Calculated properties

LAK gives Li2ZnGe (space group F-43m, #216) a lattice parameter a of 6.148 Å. Experiment gives it a = 6.114 Å (diffraction).

DFT (LDA) gives Ti2AlN MAX phase a lattice parameter a of 2.941 Å and a unit cell dimension c of 13.411 Å. Experimentally, it has a = 2.994, c = 13.61 Å (H phase, hexagonal).

B3LYP predicts that rutile ruthenium oxide has a lattice parameter a of 4.546 Å and a unit cell dimension c of 3.128 Å. In experiments on it, a = 4.51, c = 3.11 Å (tetragonal).

DFT-PBEsol predicts that RhSn2 (space group I4/mcm) has a lattice parameter a of 6.402 Å and a unit cell dimension c of 5.670 Å. When RhSn2 (I4/mcm) is measured, a = 6.41, c = 5.65 Å (CuAl2 type (C16)).

PBE+U gives scheelite-type lead(II) tungstate a lattice parameter a of 5.547 Å and a unit cell dimension c of 12.235 Å. Experiment gives it a = 5.44, c = 12.01 Å (tetragonal).

rev-vdW-DF2 gives kesterite-type CZGS a lattice parameter a of 5.332 Å and a unit cell dimension c of 10.581 Å. In the lab, it shows a = 5.342, c = 10.51 Å (X-ray diffraction).

DFT-HSE06 gives CsCeCdSe3 (space group Cmcm) a lattice parameter a of 4.433 Å, a lattice constant b of 16.178 Å and a unit cell dimension c of 11.539 Å. As measured, CsCeCdSe3 (Cmcm) has a = 4.388, b = 15.758, c = 11.424 Å (153 K, diffraction, on the paper's own axes).

r²SCANh gives β-disodium disulfide (space group P63/mmc, #194) a lattice parameter a of 4.454 Å and a unit cell dimension c of 10.217 Å. Experiment gives it a = 4.494, c = 10.228 Å (β, Li2O2 type, X-ray diffraction).

revPBE+D3 predicts that Hg7InS6Cl5 (space group P-1) has a lattice parameter a of 7.441 Å, a lattice constant b of 10.269 Å, a unit cell dimension c of 13.787 Å, an α of 108.62 deg, a lattice angle β of 105.28 deg and a unit cell angle ∠(a, b) of 93.85 deg.

r²SCAN+rVV10 gives rocksalt rubidium bromide a lattice parameter a of 6.847 Å. Measurements on RbBr (Fm-3m) find a = 6.89 Å (298 K).

r²SCAN+rVV10 predicts that Ba3ThSe7 (space group Imm2) has a lattice parameter a of 5.825 Å, a lattice constant b of 12.484 Å and a unit cell dimension c of 9.534 Å.

DFT (LDA) predicts that Sn4As3 (space group R-3m) has a lattice parameter a of 4.051 Å and a unit cell dimension c of 35.523 Å. Experimentally, it has a = 4.09, c = 36.06 Å (laitakarite type).

r²SCANh predicts that rhombohedral titanium(III) fluoride has a lattice parameter a of 5.350 Å and a unit cell dimension c of 13.794 Å. Experiment gives it a = 5.44, c = 13.61 Å (VF3 type).

DFT-PBE predicts that ErAG (ErAG) has a lattice parameter a of 12.047 Å. Experiment gives it a = 11.98 Å (garnet).

PBE+D3 predicts that GdN (space group Fm-3m) has a lattice parameter a of 4.938 Å. In the lab, it shows a = 4.986 Å (298 K).

MS2 gives Y3Ga5O12 (space group Ia-3d) a lattice parameter a of 12.296 Å. In experiments on it, a = 12.3 Å (garnet).